GaAl3PSbAs2 [Amm2], +1.2% biaxial strain in the (001) plane | HSE06@PBE (remark: doubtful: the k-points may have missed a band edge, or a crossing of bands) | calculated energy gap: 1.4 eV
ScGaN2 [C2/m], +1% biaxial strain in the (001) plane | GGA-PBE | volume: 11 Å3/atom
InSc2N3 [P-3m1] | HSEsol | calculated direct band gap: 3.313 eV
wurtzite MgO [P63mc], at 4.5 GPa | rigid-ion Morse (force field) | volume: 11 Å3/atom; vs observed: MgO (Fm-3m) at ambient pressure: volume = 9.35 Å³/atom (300 K, diffraction)